Formula  Space group  System  Method  Cell volume per atom [Å3/atom]  measured
C2 Nb1 Ti1  P4/mmm, tetragonal  -  PET-OMat-S (machine-learned potential)  11  -
zinc-blende InP  F-43m  +1.5% uniaxial strain along [001]  GFN1-xTB (tight binding)  27  unstrained InP (F-43m): volume 25.41 Å³/atom (diffraction)
Cs3 Sb1  P63/mmc, hexagonal  -  DFT (PBEsol)  53  -
A15 Mo3Al  Pm-3n  at 6 GPa  DFT-LDA  14  -
rock salt LaSb  Fm-3m, cubic  -  MACE-MPA-0 (machine-learned potential)  35  volume 34.17 Å³/atom (diffraction)
N1 Ti1  -  -  DFT-LDA  9  volume 9.49 Å³/atom (diffraction)
Se1 Zn1  -  -1% (111) biaxial strain  Stillinger-Weber (force field)  23  unstrained Se1 Zn1 (F-43m): volume 22.76 Å³/atom (diffraction)
2H-LiNbS2  -  -  PET-OMat-S (machine-learned potential)  16  volume 15.49 Å³/atom (diffraction)
Pt  -  -  DFT (PBEsol)  15  volume 15.09 Å³/atom (diffraction)
C4 Hf1 Ta3  Pm-3m, cubic  -  DFT (PBEsol)  11  -
Ag1 Ti2  I4/mmm, tetragonal  -1.5% (001) biaxial strain  EAM (force field)  18  -
Re1 W1  Pm-3m, cubic  -  DFT (PBE)  15  -
C15 SrIr2  -  -  r2SCAN meta-GGA  19  -
CaF2-type CoSi2  -  +1% [110] uniaxial strain  DFT-LDA  12  unstrained CoSi2 (Fm-3m): volume 12.87 Å³/atom (diffraction)
zinc blende CdSe  F-43m, cubic  -  PBE+D3  28  CdSe (P63mc): volume 28.05 Å³/atom (diffraction)
Si1 Ta2  I4/mcm, tetragonal  +1% (110) biaxial strain  PET-OMAD-S (machine-learned potential)  16  -
rock-salt LaTe  Fm-3m  -  r2SCAN meta-GGA  34  volume 33.32 Å³/atom (diffraction)
RuIrAgCu  P3m1  -  optB88-vdW  15  -
Mo  -  -  DFT (PBE)  16  volume 15.57 Å³/atom (diffraction)
Cd1 Hg1 S2  P3m1, trigonal  external pressure of 2 GPa  DFT (PBEsol)  24  -
fluorite-type PtAl2  Fm-3m  -  DFT (PBE)  18  volume 17.20 Å³/atom (diffraction)
2H-SiC  P63mc, hexagonal  external pressure of 10 GPa  MEAM (force field)  10  SiC (P63mc) at ambient pressure: volume 10.34 Å³/atom (diffraction)
B3 AlP  -  -  PET-OMat-S (machine-learned potential)  21  -
Al3Pt  Pm-3n  -  DFT-LDA  15  -
Pd  -  -  r2SCAN meta-GGA  15  volume 14.71 Å³/atom (diffraction)
Au1 Sc1  Pm-3m, cubic  -  DFT (PBEsol)  19  volume 19.14 Å³/atom (diffraction)
As1 Ga1  -  external pressure of 6 GPa  DFT (PBEsol)  21  As1 Ga1 (F-43m) at ambient pressure: volume 22.59 Å³/atom (diffraction)
Mg2AgPdSb2  P-4m2  -  DFT-LDA  21  -
rock salt CsF  Fm-3m, cubic  -  DFT (PBE)  29  volume 27.11 Å³/atom (diffraction)
Cl2 K1 Rb1  P4/mmm, tetragonal  -  DFT (PBEsol)  33  -
Br3 Ga1  R-3c, rhombohedral  -  PET-OMAD-S (machine-learned potential)  26  Br3 Ga1 (P21/c): volume 32.76 Å³/atom (diffraction)
β-ZrNCl  -  external pressure of 4.5 GPa  PET-OMat-S+D3(BJ) (machine-learned potential)  16  ZrNCl (R-3m) at ambient pressure: volume 17.29 Å³/atom (diffraction)